Simulation summary

| compound | space group | measured | functional | result |
|---|---|---|---|---|
| AlSb | P42/mnm | AlSb (F-43m): volume 28.86 Å³/atom (diffraction) | PET-MAD-S 1.6 (machine-learned potential) | volume 30.9 Å³/atom |
| ordered KLiS0.5Se0.5 | #99 | - | DFT (PBEsol) | static dielectric constant 8.4 |